DFT results

Formula; Space group; System; measured; Functional; Remark; Result
WRuO4; P-421m; -; -; PET-OMat-S (machine-learned potential); -; C44 91.04 GPa
yttrium scandium indium nitride (Y3Sc2InN6); P3m1; magnesium-for-yttrium substitution (MgY) (site 3 of 3), 1 in 9; -; DFT-PBEsol; -; "calculated maximum gap around the Fermi energy 0.587 eV; calculated gap between the highest occupied and lowest unoccupied levels 0.000 eV"
lanthanum tritelluride; Cmcm; ultrathin sheet, 1 layer; -; PBE+D3(BJ); -; cleavage energy Ecl 0.5 J m⁻²
Ni3CuAl4 intermetallic; R-3m; -; -; MS2; -; enthalpy of formation -0.6 eV per atom
europium monoxide; -; (110) slab, about 9 Å thick, with Gd for the outermost Eu; -; DFT-PBEsol; -; highest spin magnetic moment among all atomic sites 6.778 Bohr magnetons
magnesium tin nitride; P-6m2; (11-20) facet, 5.6 Å film; -; DFT-PBE; -; surface energy per unit area 1.0 J m⁻²
indium aluminum nitride (In3AlN4); Pm; neutral nitrogen monovacancy (VN) (site 3 of 4), 32-atom cell, from the pure elements; -; PET-OMat-S (machine-learned potential); -; defect formation energy 1.6 eV
3R-molybdenum disulphide; -; ultrathin sheet, 1 layer; -; PET-OMat-S+D3(BJ) (machine-learned potential); -; cleavage energy Ecl 0.5 J m⁻²
AgAl intermetallic; R-3m; (11-20) facet, 4.4 Å film; -; DFT (LDA); -; surface energy per unit area 1.3 J m⁻²
ilmenite-type magnesium metastannate; R-3; (0001) facet, 9.3 Å film; -; DFT-PBE; -; calculated min. direct gap 3.352 eV
β-silicon nitride; -; (0001) facet, 5.8 Å film; -; PBE+D3; -; ionization potential (IP) 6.2 eV
magnesium cadmium zinc oxide (MgCdZn2O4); P3m1; -; -; HSE06@PBE; -; calculated energy band gap 1.9 eV
MgBC; P-6m2; -; -; DFT-PBE; -; "density of states within about 0.2 eV of the Fermi energy 0.167 states/eV per atom; average band velocity magnitude at EF 11.35 10⁵ m/s"
GaAlNP; P3m1; (11-20) facet, 8.9 Å film; -; DFT (LDA); doubtful: it includes the strain energy of another functional's geometry; surface energy per unit area 0.6 J m⁻²
Ta3Ge2Si4; C222; (001) facet, 19.9 Å film; -; DFT-PBEsol; -; electron work function 4.3 eV
zinc telluride; -; (10-10) slab, about 7 Å thick; -; GLLB-SC; -; calculated min. direct gap 2.899 eV
zincblende indium antimonide; -; (110) facet, 6.9 Å film; -; PET-MAD-S 1.6 (machine-learned potential); -; surface energy per unit area 0.5 J m⁻²
indium aluminum oxide (InAlO3); Cc; (010) facet, 12.3 Å film; -; PBEsol+D3(BJ); -; calculated min. direct gap 2.054 eV
silver selenide (AgSe); F-43m; -; -; PET-MAD-S 1.6 (machine-learned potential); -; mean atomic volume 26 Å³/atom
In3GaP2As2; Cm; (010) surface, 10.4 Å film; -; DFT-PBEsol; -; ionization potential (IP) 5.1 eV
rubidium indium telluride (RbInTe2); -; (101) slab, about 8 Å thick, with K for the outermost Rb; -; DFT-PBEsol; -; ionization potential (IP) 4.8 eV
orthorhombic TiNiSi; Pnma; (001) facet, 10.5 Å film; -; SevenNet-0 (machine-learned potential); -; surface energy per unit area 2.0 J m⁻²
PbSi2N4; I-42d; gallium-for-lead substitution (GaPb), 1 in 4; -; DFT-PBE; -; "a-axis lattice constant 6.827 Å; lattice parameter c 7.017 Å; avg. dopant–NN distance (4 neighbors) 1.954 Å; ΔV_atom/V_atom -3.033 %"
SmCd intermetallic; Pm-3m; -; saturation moment per atom 0.025 μB (polycrystal, 77 K, magnetization); DFT-PBEsol; -; net magnetization 3.1 Bohr magnetons per atom
MgCd3Zn4O8; Cm; -; -; r2SCAN+rVV10; -; "calculated maximum gap around the Fermi energy 0.869 eV; calculated gap between the highest occupied and lowest unoccupied levels 0.869 eV"
magnesium zinc oxide (MgZnO2); R3m; (11-20) facet, 6.5 Å film; -; DFT-PBEsol; -; electron affinity 3.6 eV
zirconium niobium molybdenum carbide (Zr2NbMoC4); C2/m; neutral carbon monovacancy (VC) (next to 2 Mo, 1 Nb and 3 Zr), 32-atom cell; -; DFT-PBE; -; "average displacement of first-nearest-neighbor atoms away from the defect site 0.122 Å; largest host-atom relaxation distance 0.189 Å"
Zr3PtSe8; -; sheet; -; DFT-PBE; doubtful: it includes the strain energy of another functional's geometry; alloy formation energy referenced to the corresponding PtSe2 and ZrSe2 sheets 68.54 meV/atom
Zn4ZrSnSiGeN8; P1; -; -; DFT (LDA); -; electron effective mass m* 0.27 m_e
Sn2Pt2Se3S5; -; ultrathin sheet; -; DFT (r2SCAN); doubtful; electron affinity 4.8 eV
β-H2NiO2; -; ultrathin sheet, 1 layer; H2NiO2 (P-3m1): optical gap 3.7 eV (approximate, p-type, discharged electrode material, optical absorption); HSE03; -; calculated energy band gap 2.7 eV
Cd6Se5S; P31m; -; -; PET-OMAD-S (machine-learned potential); -; enthalpy of formation -0.6 eV per atom